| crystal | symmetry | case | measured | method | remark | result |
|---|---|---|---|---|---|---|
| GaKSiO4 | P63, No. 173 | - | - | WC | - | electron band mass 0.48 mₑ |
| rhombohedral double perovskite TaBiBa2O6 | - | -1% [0001] uniaxial strain | - | optB88-vdW | - | electron band mass 0.48 mₑ |
| ReWTe4 | Cm, No. 8 | at 3 gigapascals | - | r2SCAN+D3(BJ) | - | unit-cell parameter a 14.10 Å; b-axis lattice constant 3.366 Å; c lattice constant 6.225 Å; crystallographic density D_x 10.07 g/cm3; average distance from each atom to its closest neighbor 2.675 Å; mean bond length between the Re site and its 6 nearest neighbours 2.695 Å |
| Ba2NbSnO6 | P4/mmm | at 15 GPa | - | PBE | - | cell volume per atom 13.3 Å³ per atom |
| HgZn3Te4 | Amm2 | - | - | PBEsol | - | unit-cell parameter a 4.369 Å; b-axis lattice constant 8.742 Å; c lattice constant 12.37 Å; crystallographic density D_x 6.378 g/cm3; average distance from each atom to its closest neighbor 2.652 Å; minimum first-shell coordination distance d_min of Hg 2.774 Å |
| PbSiGe2 | P3m1 | -2.25% uniaxial strain along [11-20], other dimensions held | - | SevenNet-l3i5 (machine-learned potential) | - | strain energy 3.311 meV/atom; longitudinal stress in uniaxial tension (+) or compression (−) -1.702 GPa |
| In4PAs3 | P3m1, No. 156 | - | - | GFN1-xTB (tight binding) | - | bulk modulus B_0 56 GPa |
| InCuAgPt | Pmmm, No. 47 | - | - | PET-OMat-S (machine-learned potential) | - | lowest ω_opt(Γ) (< 0 if imaginary) 69.34 1/cm |
| Pt2Co3Mn3 | P4mm, No. 99 | - | - | PBEsol | not the ground state | net magnetization 2.03 Bohr magnetons per atom |
| HgTe | F-43m, No. 216 | +1.6% [001] uniaxial strain | HgTe (zinc blende, F-43m): highest zone-centre phonon 116 cm⁻¹ (film, 1.5 K, resonant Raman scattering) | revPBE+D3(BJ) | without LO-TO splitting | ω_max(Γ) 116 1/cm |
| NbOCl3 | P42/mnm, No. 136 | - | - | PBE0 | - | calculated bandgap energy 4.39 eV |
| GaInAs2 | Cm, No. 8 | +0.8% [010] uniaxial strain | - | LDA | - | strain energy 0.444 meV/atom; longitudinal stress in uniaxial tension (+) or compression (−) 0.685 GPa |
| GaPr3C | Pm-3m, No. 221 | - | - | r²SCAN | - | cell volume per atom 25.5 Å³ per atom |
| Mo2Ti2SeTe7 | P3m1, No. 156 | - | - | rev-vdW-DF2 | - | crystallographic density D_x 6.848 g/cm3; average distance from each atom to its closest neighbor 2.720 Å; unit-cell parameter a 3.596 Å; c lattice constant 27.28 Å; mean bond length between the Ti site and its 6 nearest neighbours 2.720 Å |
| V2Nb3TaC6 | C2/m, No. 12 | [010] axis strained by +1.6%, remaining dimensions unchanged | - | PBEsol | - | near-Fermi-level density of states (DOS, window half-width ≈ 0.4 eV) 0.433 states/eV per atom; strain energy 4.846 meV/atom; longitudinal stress in uniaxial tension (+) or compression (−) 9.211 GPa |
| ScB3O6 | C2, No. 5 | - | - | PBEsol | - | m_h* (harmonic average over directions) 2.206 mₑ |